Compound  Space group  Case  Theory  Remark  Result  measured
Br2 Cl2 Mn1 Rb2  I4/mmm  superlattice with a 1 + 1 repeat  DFT-r2SCAN  not the ground state; doubtful  effective mass of electrons 1.30 m_0  -
quaternary Heusler MnFeCoGa  F-43m  1 + 1 superlattice  DFT-PBEsol  -  magnetization M 0.76 μB per atom  MnFeCoGa (F-43m): saturation moment per atom 0.8025 μB (5 K, SQUID magnetometry)